First-principles data

HfZr3Pd2 in P4mm
functional: r²SCAN
e-ph resistivity at room temperature (I ∥ ab): 19.80 μΩ·cm
c-axis electron-phonon resistivity at room temperature: 27.31 μΩ·cm
electron-phonon coupling parameter: 0.412
electron mean free path λ (300 K): 7.327 nm

HfV5C3N3 in P3m1
functional: r²SCAN
remark: doubtful
e-ph resistivity at room temperature (I ∥ ab): 83.53 μΩ·cm
c-axis electron-phonon resistivity at room temperature: 204.5 μΩ·cm
electron-phonon coupling parameter: 1.404
electron mean free path λ (300 K): 2.409 nm

Mg4PtCu in I422
functional: r²SCAN
e-ph resistivity at room temperature (I ∥ ab): 6.588 μΩ·cm
c-axis electron-phonon resistivity at room temperature: 11.50 μΩ·cm
electron-phonon coupling parameter: 0.256
electron mean free path λ (300 K): 17.30 nm

BaAl4Ge2Si in P4/mmm
functional: r²SCAN
e-ph resistivity at room temperature (I ∥ ab): 18.47 μΩ·cm
c-axis electron-phonon resistivity at room temperature: 122.4 μΩ·cm
electron-phonon coupling parameter: 0.613
electron mean free path λ (300 K): 8.521 nm

PdAu in P-3m1
functional: r²SCAN
remark: doubtful
e-ph resistivity at room temperature (I ∥ ab): 9.043 μΩ·cm
observed: PdAu (alloy, Fm-3m): resistivity 23.53 μΩ cm (293 K, recommended value from a critical evaluation of measurements)

MgCdCu2 in I4/mmm, fixed MgAgCu2 cell
functional: r²SCAN
e-ph resistivity at room temperature (I ∥ ab): 5.173 μΩ·cm
c-axis electron-phonon resistivity at room temperature: 5.420 μΩ·cm
electron-phonon coupling parameter: 0.290
electron mean free path λ (300 K): 17.54 nm

SrRhSi3 in I4mm
functional: r²SCAN
e-ph resistivity at room temperature (I ∥ ab): 31.14 μΩ·cm
c-axis electron-phonon resistivity at room temperature: 26.75 μΩ·cm
electron-phonon coupling parameter: 0.542
electron mean free path λ (300 K): 6.552 nm

SrAgGaN in P4/nmm
functional: r²SCAN
e-ph resistivity at room temperature (I ∥ ab): 18.77 μΩ·cm
c-axis electron-phonon resistivity at room temperature: 210.2 μΩ·cm
electron-phonon coupling parameter: 0.446
electron mean free path λ (300 K): 10.53 nm